r2SCAN+rVV10 gives Sc2InN in P63/mmc (no spin) a mean atomic volume of 17 A^3/atom.
DFT-r2SCAN gives ScFePd6 in P4/mmm, tetragonal a mean atomic volume of 15 A^3/atom.
DFT-HSE06 predicts that Na2NiF4 in Pbam, orthorhombic has a mean atomic volume of 12 A^3/atom.
DFT-r2SCAN predicts that LiCaSi2 in Pnma has a mean atomic volume of 20 A^3/atom. In the lab, it shows a volume of 20.26 Å³/atom (diffraction).